Compound & Symmetry & System & Functional & Remark & Result & lab value \\
\hline
Hf₄Nb₄ZnIn & Cmmm & - & mBEEF & - & density of states N(E) averaged over approximately E_F ± 0.2 eV 0.964 states/eV per atom & - \\
TeSeO₄ & C222₁ & - & PBEsol & - & modulus of rigidity (Hill average) 17.49 GPa; VRH-averaged elastic modulus E 44.96 GPa; highest Γ-point phonon frequency of the simulation cell 770.7 cm-1; Poisson's ratio (Voigt–Reuss–Hill average) 0.285; longitudinal acoustic velocity (polycrystalline average) 3.316 km/s; polycrystalline transverse sound velocity 1.818 km/s & - \\
WTa₃ & Cmmm & - & PET-MAD-S 1.6 (machine-learned potential) & - & frequency of the lowest Γ-point optical mode (negative values denote imaginary frequencies) 57.12 cm-1 & - \\
Sc₂RuNi & P4/mmm & - & r²SCAN & doubtful & density of states N(E) averaged over approximately E_F ± 0.2 eV 0.382 states/eV per atom; average band velocity magnitude at E_F 4.066 10⁵ m/s & - \\
Cd₄Hg₂S₄TeSe & P1 & (001) in-plane biaxial strain of +3% & HSE06 & - & calculated bandgap energy 1.00 eV & - \\
BeCdHgZnS₄ & Pm & - & PBEsol & - & volumetric mass density 5.246 g/cm³; mean nearest-neighbor separation 2.270 Å; length of lattice vector a 5.618 Å; cell parameter along the b axis 3.812 Å; lattice constant c 7.620 Å; β (conventional cell) 90.04 deg & - \\
MgZr₂In & Fm3̄m & - & PBEsol & - & volume per atom 21.2 Å³/atom & - \\
CaLaAgTe₃ & P2₁/m & - & PBEsol & - & ΔE_f -1.23 eV/atom & - \\
CoPt₃ & C2/m & (001) in-plane biaxial strain of +2.4% & HSE06 & - & net magnetic moment μ 0.86 μB per atom & unstrained Co0.25Pt0.75 (Pm-3m): saturation moment per atom 0.7 μB \\
InNbF6 & Fm-3m & - & vdW-DF & - & orientationally averaged effective hole mass (harmonic average) 1.059 m_e & - \\
K2GeH6 & Fm-3m & - & MACE-MPA-0 (machine-learned potential) & - & volume per atom 14.5 Å³/atom & - \\
ScAlN₂ & R3m & (0001) in-plane biaxial strain of +1% & r²SCAN & - & elastic strain energy 2.463 meV per atom; average in-plane normal stress (+ tensile, − compressive) 3.301 GPa & - \\
Ti₂Mo₂Rh & I4/mmm & - & r²SCAN & - & ΔE_f -0.51 eV/atom & - \\
Ca2SSe & R-3m & - & PET-MAD-S 1.6 (machine-learned potential) & - & volume per atom 24.7 Å³/atom & - \\
HfCuSi2 & P4/nmm & +2.4% biaxial strain in the (001) plane & r²SCAN & - & density of states N(E) averaged over approximately E_F ± 0.2 eV 0.402 states/eV per atom; elastic strain energy 12.68 meV per atom; average in-plane normal stress (+ tensile, − compressive) 5.425 GPa & - \\
TaNb₃CN₃ & P4mm & - & HSE06 & - & ΔE_f -0.95 eV/atom & - \\